First-principles data

At the PBEsol level, orthorhombic Al3P2As (Imm2) shows a calculated smallest direct gap of 1.443 eV.
According to PBE, orthorhombic Rb2PtS2 (Immm) ((001) plane strained biaxially by +1.5%) has a calculated smallest direct gap of 1.660 eV.
At the PBE+D3(BJ) level, SbBr3 (C2/m) (-2.4% uniaxial strain along [100], other dimensions held) shows a calculated smallest direct gap of 2.155 eV.
At the GW (G₀W₀@PBE) level, zinc-blende BP shows a calculated smallest direct gap of 4.331 eV. In the lab, BP (F-43m) shows a smallest direct gap of 4.25 eV (film, photo- and electroreflectance).
At the HSE06@PBE level, orthorhombic HgBe3S2Se2 (Pmm2) ((010) plane strained biaxially by -2%) shows a calculated smallest direct gap of 2.322 eV.
At the r2SCAN+rVV10 level, TiSn3S4Se4 (C2/m) (+1.2% uniaxial strain along [001]) shows a calculated smallest direct gap of 0.494 eV.
At the HSE06 level, trigonal ordered Mg0.5Zn0.5O (P3m1) ((0001) plane strained biaxially by -1.5%) shows a calculated smallest direct gap of 3.424 eV. In the lab, Mg0.5Zn0.5O (alloy, P63mc) shows a band gap of 4.5 eV (film).
At the PBEsol level, rock-salt LiCl ((001) plane strained biaxially by +1%) shows a calculated smallest direct gap of 6.254 eV. Experiment gives unstrained LiCl (rock salt, Fm-3m) a band gap of 9.4 eV (mostly low-temperature values).
According to PBEsol, rhombohedral ordered Mg0.625Zn0.375O (R3m) ((0001) plane strained biaxially by -2.25%) has a calculated smallest direct gap of 2.465 eV.
At the PBE level, tetragonal NaLaHf2O6 (I-42m) ((110) plane strained biaxially by -1%) shows a calculated smallest direct gap of 4.032 eV.
At the PBEsol level, trigonal Al6P5As (P3m1) (in the Ga6P5As lattice) shows a calculated smallest direct gap of 2.103 eV.
According to PBE, rhombohedral ZnSc2TiO6 (R3) has a calculated smallest direct gap of 3.526 eV.
According to HSE06@PBE, hexagonal ordered W0.75Mo0.25Se2 (P-6m2) (+1.5% strain applied along the [1-100] axis) has a calculated smallest direct gap of 1.827 eV.
According to PBEsol, a free-standing 2D crystal of ordered W0.5Mo0.5S2 (+0.75% uniaxial strain along the shortest lattice vector) has a calculated smallest direct gap of 1.778 eV.
At the HSE06@PBE level, Hf3ZrS4Se4 (P3m1) (+1.6% biaxial strain in the (0001) plane) shows a calculated smallest direct gap of 1.554 eV.
According to HSE06@PBE, hexagonal ordered Sn0.5Si0.5O2 (P6_3mc) has a calculated smallest direct gap of 4.920 eV.